[rVV10] C12H4N4S3 (space group Pna21), at 3 GPa: cell volume per atom = 10.7 Å3/atom [experiment: C12H4N4S3 (Pna21) at ambient pressure: volume 12.41 Å³/atom (173 K, diffraction)]
[DFT (r2SCAN)] Ti2In3 (space group P4/m): cell volume per atom = 19.7 Å3/atom
[PET-OMat-S (machine-learned potential)] Mo3Co2Ni (space group P-6m2): cell volume per atom = 13.3 Å3/atom
[DFT (PBEsol)] TiVAl (space group I4mm): cell volume per atom = 15.0 Å3/atom
[DFT (PBEsol)] Pb3Sn2HgS6 (space group C2/m): cell volume per atom = 24.2 Å3/atom
[hybrid DFT (HSE06)] Hf4Pt3Co (space group Pm): cell volume per atom = 17.9 Å3/atom
[r²SCANh] RbTlHg2Sb2 (space group P-3m1): cell volume per atom = 34.8 Å3/atom
[vdW-DF-cx] α-Ti3Au (space group Pm-3m): cell volume per atom = 16.3 Å3/atom [experiment: volume 17.83 Å³/atom (diffraction)]
[DFT (r2SCAN)] Fe3Co2Pd (space group P-3m1): cell volume per atom = 12.3 Å3/atom
[DFT (r2SCAN)] CaIn2As (space group P4/mmm): cell volume per atom = 24.7 Å3/atom
[DFT (PBEsol)] Mg2Sc2Pt3 (space group R-3m): cell volume per atom = 18.2 Å3/atom
[PET-OMAD-S (machine-learned potential)] YVSe4 (space group I41/a): cell volume per atom = 24.1 Å3/atom
[DFT (r2SCAN)] NiBr3 (space group R-3c): cell volume per atom = 23.4 Å3/atom
[hybrid DFT (HSE06)] Ag7Cu (space group Fmmm): cell volume per atom = 17.1 Å3/atom
[DFT (PBEsol)] Ag8Pb (space group I4/mmm): cell volume per atom = 17.7 Å3/atom
[SOGGA] TaCr2Co5 (space group Cmmm): cell volume per atom = 11.1 Å3/atom
[DFT (r2SCAN)] YZn2AlGa (space group Pmm2): cell volume per atom = 18.0 Å3/atom
[hybrid DFT (HSE06)] Ba4GeTeIBr (space group P2/m): cell volume per atom = 43.1 Å3/atom
[PET-MAD-S 1.6 (machine-learned potential)] Ti3TaC3 (space group Cmcm), (010)-plane biaxial strain: +1.6%: cell volume per atom = 11.9 Å3/atom
[r²SCAN+D3(BJ)] C14H8O2 (space group P21/c): cell volume per atom = 9.4 Å3/atom [experiment: volume 9.96 Å³/atom (diffraction)]
[DFT (PBEsol)] MnFe2Al3 (space group Cmmm): cell volume per atom = 11.9 Å3/atom
[DFT (PBEsol)] Ag2TlO4 (space group I41/a): cell volume per atom = 12.6 Å3/atom
[DFT (LDA)] Na2InBiCl6 (space group R3): cell volume per atom = 25.9 Å3/atom
[r²SCAN+D3(BJ)] Hf2SnS5Se (space group P3m1), (0001)-plane biaxial strain: -3%: cell volume per atom = 21.9 Å3/atom